Within CHGNet 0.3.0 (machine-learned potential), monoclinic ordered Ga0.875Al0.125N [Cm] (under an applied pressure of 2 GPa) is found to have a volume of 11.4 Å³/atom. LaPtPb2Si [I4mm] (-2.4% uniaxial strain along [110]) was studied in PBEsol, where its volume equals 23.9 Å³/atom. Within MEAM (force field), trigonal Co2Pt [P-3m1] (biaxially strained by +2% in the (0001) plane) is found to have a volume of 13.0 Å³/atom. Within r²SCAN, orthorhombic Ba2AuN [Cmcm] is found to have a volume of 27.4 Å³/atom. Within PET-OMat-S (machine-learned potential), cubic CaMgCo4 [F-43m] is found to have a volume of 14.5 Å³/atom. Within PBEsol, tetragonal ordered Sn0.25Ge0.5Si0.25Se2 [P-4] (biaxially strained by +0.5% in the (100) plane) is found to have a volume of 27.7 Å³/atom. Within PBEsol, monoclinic LiSc2OsO6 [P21/c] (biaxially strained by +0.5% in the (001) plane) is found to have a volume of 10.4 Å³/atom. tetragonal carbon disulfide [P42/mnm] was studied in r²SCAN+D3(BJ), where its volume equals 27.0 Å³/atom. Within HSE06, tetragonal Mg5Zr4 [I4/mmm] is found to have a volume of 22.8 Å³/atom. In experiments on NpFe2 (Fd-3m), the volume is 15.19 Å³/atom (diffraction). cubic NpFe2 [Fd-3m] was studied in MACE-MPA-0 (machine-learned potential), where its volume equals 15.3 Å³/atom. cubic Sr6TaSe8 [Fm-3m] was studied in LDA, where its volume equals 29.2 Å³/atom. rhombohedral Pb2CdSnTe4 [R3m] (-1% uniaxial strain parallel to [0001]) was studied in PBEsol, where its volume equals 31.0 Å³/atom.